Crystal & Space group & Case & Functional & Remark & Result & experiment \\
\hline
Föppl-structure lithium peroxide & - & uniaxial strain ∥ [11$\bar{2}$0]: -0.8% & PBE & - & E$_{strained}$ − E$_{unstrained}$ 0.317 meV per atom; uniaxial stress (tension positive) -1.159 GPa & - \\
layered hexagonal aluminum nitride & No. 194 & - & MACE-MPA-0+D3(BJ) (machine-learned potential) & - & mean atomic volume 9.7 Å^3/atom & AlN (P63mc): volume = 10.43 Å³/atom (diffraction) \\
CuAu-ordered InGaP2 & P-4m2 & - & PBE & - & K$_{0}$ 66 GPa & - \\
Ba$_{3}$LaCr$_{2}$O$_{8}$ & No. 38 & - & PBE+U & - & mean atomic volume 14.8 Å^3/atom & - \\
ordered Si$_{0.5}$Ge$_{0.5}$ & No. 6 & - & LDA & - & ΔH$_{f}$ 0.03 eV/atom & - \\
TiWO$_{5}$ & No. 107 & - & PBEsol & doubtful & directionally averaged hole effective mass (harmonic mean) 1.419 m₀ & - \\
ordered W$_{0.5}$Mo$_{0.5}$S$_{2}$ & - & atomically thin sheet & HSE06 & - & conduction band minimum below the vacuum level 3.85 eV & - \\
MnFeNi & No. 156 & -2.25% strain along [0001], no Poisson relaxation & PBE & - & density of states within about 0.2 eV of the Fermi energy 1.234 states/eV per atom; Fermi velocity averaged over the Fermi surface 2.874 10⁵ m/s; E$_{strained}$ − E$_{unstrained}$ 9.844 meV per atom; uniaxial stress (tension positive) -13.39 GPa & - \\
ordered Sn$_{0.2}$Si$_{0.8}$ & No. 5 & at the lattice parameters of GeSi$_{4}$ & HSE06@PBE & - & computed energy gap 0.94 eV & - \\
TiW$_{2}$NbO$_{8}$ & No. 47 & at the lattice parameters of TiV$_{2}$NbO$_{8}$ & PBE & - & density of states within about 0.4 eV of the Fermi energy 0.560 states/eV per atom; spin polarization near the Fermi level 0.98 % & - \\
rock-salt indium(III) phosphide & No. 225 & - & PET-MAD-S 1.6 (machine-learned potential) & without LO-TO splitting & highest phonon wavenumber at q = 0 (without LO–TO splitting) 159 1/cm & InP (zinc blende (B3), F-43m): highest zone-centre phonon = 306.9 cm⁻¹ (confocal micro-Raman) \\
cubic lead difluoride & - & +3% biaxial strain parallel to (111) & PBEsol & - & cell length a 5.946 Å; density 7.766 g cm⁻³; mean nearest-neighbour distance 2.513 Å; minimum distance from F to its nearest neighbors 2.513 Å; maximum first-shell F–neighbour separation r$_{max}$ 2.596 Å; perpendicular strain ε$_{⊥}$ along the (111) normal -3.328 % & unstrained PbF2 (cubic, Fm-3m): density = 7.68 g/cm³; unstrained PbF2 (β, fluorite type, Fm-3m): a = 5.927 Å \\
ordered In$_{0.5}$Al$_{0.5}$N & No. 156 & P = 6 GPa & PBE & - & lowest zone-center optical phonon frequency (negative if imaginary) 139.7 1/cm & - \\
AgPO$_{3}$ (silver metaphosphate) & No. 160 & - & GW (G₀W₀@PBE) & - & computed energy gap 3.34 eV & - \\
Co$_{2}$AgPd & No. 187 & uniaxial strain ∥ [1$\bar{1}$00]: +0.8% & PBE & - & mean atomic volume 14.0 Å^3/atom & - \\
Pb$_{5}$SnS$_{4}$Se$_{2}$ & No. 1 & - & r2SCAN & doubtful: the k-mesh, or the interpolation on it, may be too coarse & computed energy gap 0.25 eV & - \\
Hf$_{2}$NbTi$_{5}$Si$_{8}$ & No. 25 & -2.4% biaxial strain parallel to (010) & r2SCAN & - & maximum first-shell Nb–neighbour separation r$_{max}$ 2.868 Å; perpendicular strain ε$_{⊥}$ along the (010) normal 2.530 % & - \\
Si$_{2}$CGe & No. 8 & -2.4% biaxial strain parallel to (010) & PET-OMat-S (machine-learned potential) & - & E$_{strained}$ − E$_{unstrained}$ 14.09 meV per atom; avg. in-plane stress (+ = tension) -6.411 GPa & - \\
rock-salt NaCl & Fm-3m & +2% uniaxial strain along [001] & PBEsol & - & density 2.188 g cm⁻³; mean nearest-neighbour distance 2.788 Å; minimum distance from Cl to its nearest neighbors 2.788 Å; maximum first-shell Cl–neighbour separation r$_{max}$ 2.853 Å; mean lateral strain ε$_{lat}$ -0.323 % & unstrained NaCl (halite, Fm-3m): density = 2.17 g/cm³ (298 K) \\
Pt$_{3}$Ni$_{5}$Si$_{8}$ & No. 8 & - & PET-OMat-S (machine-learned potential) & - & K$_{0}$ 169 GPa & - \\
ordered Hf$_{0.125}$Ti$_{0.875}$N & No. 10 & - & GFN1-xTB (tight binding) & - & mean atomic volume 9.2 Å^3/atom & - \\
TiCu & No. 194 & - & PBEsol & - & mean atomic volume 13.8 Å^3/atom & TiCu (P4/mmm): volume = 14.08 Å³/atom (diffraction) \\
BaSrRuO$_{4}$ & No. 107 & - & PBE & - & density of states within about 0.2 eV of the Fermi energy 0.575 states/eV per atom & - \\
Pt4GeV & P-6m2 & -2.4% biaxial strain in the (0001) plane & AM05 & - & density of states within about 0.2 eV of the Fermi energy 0.996 states/eV per atom; spin polarization near the Fermi level 29.50 %; highest spin magnetic moment among all atomic sites 0.763 μB; E$_{strained}$ − E$_{unstrained}$ 24.58 meV per atom; avg. in-plane stress (+ = tension) -11.19 GPa & - \\
CdMg3O4 & P3m1 & - & PET-OMat-S (machine-learned potential) & - & elastic constant C$_{44}$ 38.73 GPa; ν$_{VRH}$ 0.333; polycrystalline longitudinal sound velocity 6.399 km s⁻¹; polycrystalline transverse sound velocity 3.204 km s⁻¹; elastic Debye temperature θ$_{D}$ 450.8 K & - \\
ordered AlP$_{0.5}$As$_{0.5}$ & No. 156 & at the lattice parameters of Ga$_{2}$PAs & r²SCAN+D3(BJ) & - & m$_{e}$* 0.39 m₀ & - \\
TaNbC2 & Cm & -0.5% uniaxial strain along [001] & PBEsol & - & computed energy gap 0.00 eV & - \\
ordered AlAs$_{0.875}$P$_{0.125}$ & No. 25 & - & PET-OMat-S (machine-learned potential) & - & lowest zone-center optical phonon frequency (negative if imaginary) 70.21 1/cm & - \\
ordered Cd$_{0.75}$Zn$_{0.25}$S$_{0.75}$Se$_{0.25}$ & No. 160 & - & Stillinger-Weber (force field) & - & mean atomic volume 24.3 Å^3/atom & - \\
Hf$_{4}$Ti$_{4}$Si$_{5}$ & No. 65 & - & PBE & - & density of states within about 0.4 eV of the Fermi energy 0.845 states/eV per atom & - \\
TaTiV$_{2}$O$_{8}$ & No. 8 & -3% biaxial strain parallel to (001) & CHGNet 0.3.0 (machine-learned potential) & - & mean atomic volume 12.4 Å^3/atom & - \\
Ga5AlN6 & R3 & -1.6% biaxial strain in the (0001) plane & r²SCAN+rVV10 & - & mean atomic volume 10.9 Å^3/atom & - \\